crystal	symmetry	case	theory	remark	atomic volume [Å3/atom]	measured
KLaZr2O6	Pmma	-	GGA-PBE	-	14	-
low quartz (SiO2)	-	-	GGA-PBEsol	-	13	volume 12.56 Å³/atom (diffraction)
Si3GeP4SeO	P1	-	GGA-PBEsol	-	20	-
Al2GaInO6	R3, No. 146	external pressure of 2 GPa	GGA-PBE	-	10	-
MoTi	Cmmm, No. 65	-	MACE-MPA-0 (machine-learned potential)	-	16	-
zinc-blende GaN	F-43m, No. 216	under uniaxial strain of +0.5% in the [111] direction	revPBE	-	12	unstrained GaN (P63mc): volume 11.52 Å³/atom (diffraction)
ordered Mo0.25W0.75	Fm-3m, No. 225	(001) plane strained biaxially by -1%	optB88-vdW	-	16	-
FeYB2	Pnma, No. 62	-	GGA-PBE	-	12	-
VHf3CN3	Amm2, No. 38	without spin polarization	GGA-PBE	-	11	-
rutile TiO2	-	external pressure of 2.5 GPa	Buckingham (force field)	-	10	TiO2 (P42/mnm) at ambient pressure: volume 10.39 Å³/atom (300 K, diffraction)
Tl2Te5	I4/m, No. 87	-	MACE-MPA-0 (machine-learned potential)	-	35	-
ordered Ge0.25Si0.75	R3m, No. 160	(0001) plane strained biaxially by +1.5%	r2SCAN+rVV10	-	21	-
Ca2ZrTiO6	Amm2	-	SevenNet-l3i5+D3(BJ) (machine-learned potential)	-	13	-
beta-Sn3N4	P63/m	-	revPBE	-	18	-
Co2CaCO	Fmmm, No. 69	-	PET-OMat-S (machine-learned potential)	doubtful: it relaxed to a cell whose proportions differ from the given one's by over 8%	14	-
SnCu2Ag	Fm-3m, No. 225	(111) plane strained biaxially by +4.5%	GGA-PBE	-	17	-
V3S4	C2/m, No. 12	-	PET-OMat-S (machine-learned potential)	-	16	volume 15.62 Å³/atom (diffraction)
AlY3O6	R3, No. 146	(0001) plane strained biaxially by -1.6%	CHGNet 0.3.0 (machine-learned potential)	-	13	-
AgCoTe4	P21/c, No. 14	-	PET-OMat-S (machine-learned potential)	-	25	-
ScNaF4	P-6, No. 174	-	GGA-PBEsol	-	11	ScNaF4 (P31): volume 12.50 Å³/atom (293 K, diffraction)
W3Ta2ZrC6	Cm, No. 8	under uniaxial strain of -1.6% in the [010] direction	GGA-PBE	-	11	-
alpha-Ga2O3	R-3c, No. 167	under uniaxial strain of +2% in the [0001] direction	GFN1-xTB (tight binding)	-	11	unstrained Ga2O3 (C2/m): volume 10.44 Å³/atom (273 K, diffraction)
Al3B4N7	Cm	at 2 GPa	rVV10	-	11	-
B1 ZrN	-	-	GGA-PBE	-	12	volume 11.99 Å³/atom (diffraction)
InSc4YN6	P4mm, No. 99	-	GGA-PBEsol	-	12	-
Ga2CuAgSe4	I-4, No. 82	-	GGA-PBEsol	-	23	-
ordered W0.25Mo0.75S2	Imm2, No. 44	-	optB88-vdW	-	19	-
rock-salt InN	-	-	CHGNet 0.3.0 (machine-learned potential)	-	13	InN (P63mc): volume 15.39 Å³/atom (diffraction)
Mg2CdCo3O6	P3m1	-	PET-OMat-S (machine-learned potential)	-	10	-
YScGa6N8	C2/m	-	r²SCAN	-	11	-
FeNiO2	C2/m	+1% biaxial strain in the (100) plane	MACE-MPA-0 (machine-learned potential)	-	10	-
perovskite MgKF3	Pm-3m, No. 221	(001) plane strained biaxially by +3%	GGA-PBEsol	-	13	unstrained MgKF3 (Pm-3m): volume 12.70 Å³/atom (diffraction)